{"formula": "rutile GeO2", "sg": "P4_2/mnm, no. 136", "case": "under biaxial strain of +3% in the (001) plane", "xc": "PBE", "lowest ω_opt(Γ) (< 0 if imaginary) [cm⁻¹]": 162.8}
{"formula": "AgInS2", "sg": "R-3m", "xc": "PBE+D3(BJ)", "lowest ω_opt(Γ) (< 0 if imaginary) [cm⁻¹]": 71.93}
{"formula": "InGaNAs", "sg": "Pm, no. 6", "xc": "MACE-MPA-0 (machine-learned potential)", "lowest ω_opt(Γ) (< 0 if imaginary) [cm⁻¹]": 42.17}
{"formula": "Mn3Co3Si2", "sg": "P-4m2, no. 115", "xc": "PET-OMat-S (machine-learned potential)", "lowest ω_opt(Γ) (< 0 if imaginary) [cm⁻¹]": 119.8}
{"formula": "TiN", "case": "under biaxial strain of +2% in the (110) plane", "xc": "PBEsol", "lowest ω_opt(Γ) (< 0 if imaginary) [cm⁻¹]": 473.0}
{"formula": "ThNi2H2", "sg": "P6/mmm", "xc": "SevenNet-0 (machine-learned potential)", "lowest ω_opt(Γ) (< 0 if imaginary) [cm⁻¹]": -186.3}
{"formula": "InGaPSb", "sg": "Pmm2", "case": "-2.4% biaxial strain in the (001) plane", "xc": "PBE", "lowest ω_opt(Γ) (< 0 if imaginary) [cm⁻¹]": 49.06}
{"formula": "YAlN2", "sg": "C2/m, no. 12", "xc": "PET-MAD-S 1.6 (machine-learned potential)", "lowest ω_opt(Γ) (< 0 if imaginary) [cm⁻¹]": -102.4}
{"formula": "HfSnSSe3", "sg": "P3m1, no. 156", "xc": "PET-OMAD-S+D3(BJ) (machine-learned potential)", "lowest ω_opt(Γ) (< 0 if imaginary) [cm⁻¹]": 29.32}
{"formula": "2H-CuGaO2", "sg": "P63/mmc", "case": "-1.5% biaxial strain in the (0001) plane, other dimensions held", "xc": "PET-OMAD-S (machine-learned potential)", "lowest ω_opt(Γ) (< 0 if imaginary) [cm⁻¹]": 44.71}
{"formula": "TiRuIrAl", "sg": "P4mm", "case": "+3.6% biaxial strain in the (110) plane", "xc": "PBEsol", "lowest ω_opt(Γ) (< 0 if imaginary) [cm⁻¹]": 116.2}
{"formula": "TiZr2Se6", "sg": "Immm, no. 71", "xc": "MACE-MPA-0 (machine-learned potential)", "lowest ω_opt(Γ) (< 0 if imaginary) [cm⁻¹]": 37.91}
{"formula": "GaInNSb", "sg": "P4/mmm, no. 123", "xc": "LDA", "lowest ω_opt(Γ) (< 0 if imaginary) [cm⁻¹]": -337.2}
{"formula": "CaZrO3", "sg": "P4mm, no. 99", "xc": "SevenNet-l3i5 (machine-learned potential)", "lowest ω_opt(Γ) (< 0 if imaginary) [cm⁻¹]": 85.35}
{"formula": "V2F", "sg": "Fmmm", "case": "on the lattice of Ta2F", "xc": "PBEsol", "lowest ω_opt(Γ) (< 0 if imaginary) [cm⁻¹]": 112.5}
{"formula": "LiMg2Pt", "sg": "Fm-3m, no. 225", "case": "under biaxial strain of +1% in the (111) plane", "xc": "PBE", "lowest ω_opt(Γ) (< 0 if imaginary) [cm⁻¹]": 143.9}
{"formula": "CdZnSeTe", "sg": "P3m1, no. 156", "case": "uniaxial [1-100] strain of -4.5%", "xc": "Stillinger-Weber (force field)", "lowest ω_opt(Γ) (< 0 if imaginary) [cm⁻¹]": 67.68}
{"formula": "RhPtCuAl3", "sg": "Pmmm, no. 47", "xc": "PET-OMAD-S (machine-learned potential)", "lowest ω_opt(Γ) (< 0 if imaginary) [cm⁻¹]": -65.23}
{"formula": "RbY2CuS4", "sg": "Cmcm", "xc": "PET-MAD-S 1.6 (machine-learned potential)", "lowest ω_opt(Γ) (< 0 if imaginary) [cm⁻¹]": 48.15}
{"formula": "InAl3C3", "sg": "P-6m2, no. 187", "xc": "PET-MAD-S 1.6 (machine-learned potential)", "lowest ω_opt(Γ) (< 0 if imaginary) [cm⁻¹]": 94.02}
{"formula": "beta-Si3N4", "sg": "P6_3/m, no. 176", "case": "+2.25% (11-20) biaxial strain, out-of-plane dimension fixed", "expt.": "unstrained Si3N4 (P63/m): electronic permittivity = 4; unstrained Si3N4 (β, P63/m): refractive index = 2.02 (single crystal, at 589 nm, in the basal plane, immersion)", "xc": "PBEsol", "lowest ω_opt(Γ) (< 0 if imaginary) [cm⁻¹]": 176.4, "average high-frequency dielectric constant": 4.384, "isotropically averaged refractive index n(λ → ∞)": 2.094}
{"formula": "4H-Ge", "sg": "P6_3/mmc, no. 194", "case": "[1-100]–[0001] shear strain: +1.12%", "xc": "PBEsol", "lowest ω_opt(Γ) (< 0 if imaginary) [cm⁻¹]": 46.82}
{"formula": "Rb5Cl4I", "sg": "P4/mmm, no. 123", "xc": "PET-OMAD-S (machine-learned potential)", "lowest ω_opt(Γ) (< 0 if imaginary) [cm⁻¹]": -37.02}
{"formula": "γ-TiAl", "case": "uniaxial [100] strain of -2%", "xc": "PBE", "lowest ω_opt(Γ) (< 0 if imaginary) [cm⁻¹]": 260.2}